Simulation summary

Na₂CdSiO₄ [C222₁]
functional: MACE-MPA-0 (machine-learned potential)
remark: without LO-TO splitting
highest Γ-point phonon frequency: 877 cm^-1

Cu₂InAlO₄ [C2/m]
functional: SevenNet-0 (machine-learned potential)
remark: without LO-TO splitting
highest Γ-point phonon frequency: 671 cm^-1

Cr₃FeO₆ [R3]
functional: MACE-MPA-0 (machine-learned potential)
remark: without LO-TO splitting
highest Γ-point phonon frequency: 574 cm^-1

Cd₂SSe [R3m], +1% biaxial strain in the (0001) plane
functional: Stillinger-Weber (force field)
remark: without LO-TO splitting
highest Γ-point phonon frequency: 359 cm^-1

HfSi₂C₃ [P3m1]
functional: SevenNet-0 (machine-learned potential)
remark: without LO-TO splitting
highest Γ-point phonon frequency: 835 cm^-1

CdSiN₂ [R3m]
functional: PET-MAD-S 1.6 (machine-learned potential)
remark: without LO-TO splitting
highest Γ-point phonon frequency: 1072 cm^-1

palladium silicide [I4/mmm]
functional: PBE
remark: without LO-TO splitting
highest Γ-point phonon frequency: 311 cm^-1

WSSe, two-dimensional (2D) nanosheet, -0.75% biaxial strain in its plane
functional: GFN1-xTB (tight binding)
remark: without LO-TO splitting
highest Γ-point phonon frequency: 426 cm^-1

TiW [Pm3̄m]
functional: PBEsol
remark: without LO-TO splitting
highest Γ-point phonon frequency: 247 cm^-1

orthorhombic palladium disulfide
functional: r²SCAN+rVV10
remark: without LO-TO splitting
highest Γ-point phonon frequency: 476 cm^-1
lab value: PdS2 (Pbca): highest zone-centre phonon 482 cm⁻¹ (film, 10 nm, polarized Raman)

AgBiAsI [R3m]
functional: MACE-MPA-0+D3(BJ) (machine-learned potential)
remark: without LO-TO splitting
highest Γ-point phonon frequency: 150 cm^-1

Al₃V₃N₈ [R3̄m]
functional: PET-MAD-S 1.6+D3(BJ) (machine-learned potential)
remark: without LO-TO splitting
highest Γ-point phonon frequency: 846 cm^-1